At the r2SCAN meta-GGA level, Li3SbO4 (lithium orthoantimonate) (P2/c) shows a bulk modulus B of 98 GPa. According to r2SCAN meta-GGA, NbAs (niobium arsenide) (Pnma) has a bulk modulus B of 145 GPa. When NbAs (tetragonal, I41md) is measured, the bulk modulus is 179.6 GPa (powder, 300 K, high-pressure XRD). According to r2SCAN+rVV10, HgSnSe (Cmme) has a bulk modulus B of 33 GPa. According to r2SCAN+rVV10, In4Sb3P (Pmm2) has a bulk modulus B of 50 GPa. According to r2SCAN+rVV10, K2As2P (Fmmm) has a bulk modulus B of 19 GPa. At the r2SCAN+U level, Li2Mn3(BO3)3 (P1) shows a bulk modulus B of 79 GPa. At the r2SCAN meta-GGA level, Ba4Fe2S4I5 (I4/m) shows a bulk modulus B of 28 GPa. According to r2SCAN meta-GGA, Ti2GaC MAX phase has a bulk modulus B of 151 GPa. At the r2SCAN+rVV10 level, CsMgGaF6 (Imma) shows a bulk modulus B of 65 GPa. At the r2SCAN+rVV10 level, Ti2ZnN (Cmcm) shows a bulk modulus B of 169 GPa. At the r2SCAN meta-GGA level, Ba3InRu2O9 (P63/mmc) shows a bulk modulus B of 134 GPa. At the r2SCAN+U level, Ag2ZnO4 (I41/amd) shows a bulk modulus B of 84 GPa.